We ran HSE06 on B19 MoIr (space group Pmma) (-3% uniaxial strain along [001]) and found that its frequency of the lowest Γ-point optical mode (negative values denote imaginary frequencies) is -79.12 cm⁻¹.
When CaMn<sub>2</sub>Sb<sub>2</sub> (space group P2<sub>1</sub>/m) is calculated with optB86b-vdW (remark: doubtful: it includes the strain energy of another functional's geometry), the E<sub>f</sub> is -0.25 eV/atom.
We ran PBEsol on CCrFe<sub>2</sub>Sn (space group P4/mmm) (+3% uniaxial strain along [001]) and found that its frequency of the lowest Γ-point optical mode (negative values denote imaginary frequencies) is 89.56 cm⁻¹.
We ran HSE06 on BaAg2SiSe2S2 (space group Fmm2) and found that its average volume per atom is 24.9 Å³/atom.
We ran rSCAN on ScIrRhSi2 (space group No. 119) and found that its average volume per atom is 15.5 Å³/atom.
When C<sub>4</sub>Hf<sub>2</sub>MoSi (space group P3m1) is calculated with PBEsol, the average volume per atom is 13.4 Å³/atom.
We ran GAM on Cd3HgSe4 (space group P-43m) (remark: without LO-TO splitting) and found that its highest-frequency Γ mode without LO–TO splitting is 153 cm⁻¹.
We ran DSH on AlCdCuS<sub>3</sub> (space group Cm) and found that its theoretical VBM–CBM gap is 2.65 eV.
When SnS2 (space group Ibam) is calculated with rVV10, the theoretical smallest direct gap is 1.579 eV. In the lab, SnS2 (CdI2 type (C6), P-3m1) shows a smallest direct gap of 2.88 eV (direct transition, optical absorption).
We ran r2SCAN on Pb4Se3S (space group Cm) and found that its Debye temperature derived from elastic moduli is 80.43 K.
When Cl<sub>2</sub>HgSb<sub>2</sub>Te<sub>2</sub> (space group C2/m) is calculated with HSE06 (remark: doubtful: it includes the strain energy of another functional's geometry), the E<sub>f</sub> is -0.37 eV/atom.
We ran HISS on L10 FeNi (space group P4/mmm) (remark: doubtful: the cell isn't fully relaxed) and found that its net magnetic moment μ is 2.10 μB per atom. Experimentally, FeNi (alloy, Fm-3m) has a saturation moment per atom of 1.64 μB (magnetic induction).